Calculated properties

DFT-r2SCAN gives CaBeSi in I4_1md a shear modulus of 50 GPa and a Young's modulus of 121 GPa.
r²SCAN+rVV10 gives NaPd2AlO6 in P-31m a shear modulus of 35 GPa and a Young's modulus of 91 GPa.
DFT-r2SCAN gives C15 GdNi2 a shear modulus of 48.6 GPa and a Young's modulus of 129 GPa.
DFT-PBE gives LaIrSi3 in I4mm a shear modulus of 67 GPa and a Young's modulus of 170 GPa.
DFT-r2SCAN predicts that orthorhombic MnCoSi in Pnma has a shear modulus of 93 GPa and a Young's modulus of 236 GPa.
DFT-r2SCAN gives BaPt2Zn3 in Cmcm a shear modulus of 26 GPa and a Young's modulus of 71 GPa.
DFT-r2SCAN gives aluminum orthoborate (AlBO3) in C2/c a shear modulus of 152 GPa and a Young's modulus of 375 GPa.
DFT-PBE predicts that GdMgPd2 in Fm-3m has a shear modulus of 18.8 GPa and a Young's modulus of 52 GPa.
DFT-r2SCAN predicts that EuSiO3 in P212121 has a shear modulus of 35 GPa and a Young's modulus of 88 GPa.
r²SCAN+rVV10 predicts that half-Heusler ScAuSn in F-43m has a shear modulus of 53 GPa and a Young's modulus of 135 GPa.
DFT-r2SCAN predicts that UFe2Si2 in I4/mmm has a shear modulus of 37 GPa and a Young's modulus of 100 GPa.
DFT-PBE gives GdPt2Sn in P6_3/mmc a shear modulus of 45 GPa and a Young's modulus of 121 GPa.
DFT-r2SCAN predicts that Ba3MgO4 in P2_1/m has a shear modulus of 30 GPa and a Young's modulus of 80 GPa.
DFT-r2SCAN predicts that cubic europium titanate has a shear modulus of 114.3 GPa and a Young's modulus of 287 GPa. Experiment gives EuTiO3 (Pm-3m) a Young's modulus of 280 GPa (from the resonant ultrasound elastic moduli of Li et al.).
r²SCAN+rVV10 gives strontium disulfide (SrS2) in I4/mcm a shear modulus of 33 GPa and a Young's modulus of 83 GPa.
DFT-r2SCAN gives beta-diniobium nitride a shear modulus of 134.5 GPa and a Young's modulus of 346 GPa.
DFT-r2SCAN predicts that Gd2ZnSb4 in I-4m2 has a shear modulus of 31 GPa and a Young's modulus of 79 GPa.
DFT-r2SCAN gives CaCu5-type EuCu5 a shear modulus of 41 GPa and a Young's modulus of 109 GPa.
DFT-r2SCAN predicts that Cu3Al in I4/mmm has a shear modulus of 41 GPa and a Young's modulus of 113 GPa. Experimentally, Cu3Al (bcc, Im-3m) has a Young's modulus of 81.4 GPa (polycrystal, 873 K).
r²SCAN+rVV10 predicts that potassium tetrabromozincate (K2ZnBr4) in P2_1/m has a shear modulus of 5 GPa and a Young's modulus of 13 GPa.
DFT-r2SCAN gives CaPtZn4Si2 in P4/mmm a shear modulus of 31 GPa and a Young's modulus of 83 GPa.
DFT-PBE predicts that Mg2In5Bi in P4/mmm has a shear modulus of 5 GPa and a Young's modulus of 15 GPa.
DFT-r2SCAN predicts that VTc2Ge in Fm-3m has a shear modulus of 112 GPa and a Young's modulus of 295 GPa.
r²SCAN+rVV10 predicts that Cs2LiSbBr6 in Fm-3m has a shear modulus of 12.1 GPa and a Young's modulus of 31 GPa.
DFT-r2SCAN predicts that Ta5Co3Sn4 in P-43m has a shear modulus of 39 GPa and a Young's modulus of 108 GPa.
DFT-r2SCAN predicts that cubic BaVO3 has a shear modulus of 109 GPa and a Young's modulus of 273 GPa.
r²SCAN+rVV10 predicts that Ag2SnSe3 in Cmc2_1 has a shear modulus of 10 GPa and a Young's modulus of 29 GPa.
DFT-r2SCAN gives MgScSe2 in P-3m1 a shear modulus of 46 GPa and a Young's modulus of 114 GPa.
DFT-r2SCAN gives In4Sn3O12 in P-1 a shear modulus of 71 GPa and a Young's modulus of 190 GPa.
DFT-r2SCAN gives KSb(PO4)2 in R-3 a shear modulus of 29.4 GPa and a Young's modulus of 66 GPa.
r²SCAN+rVV10 predicts that Ag2HgP2 in C2/m has a shear modulus of 16.5 GPa and a Young's modulus of 46.3 GPa.
r²SCAN+rVV10 predicts that TlMn3O6 in C2/m has a shear modulus of 24 GPa and a Young's modulus of 64 GPa.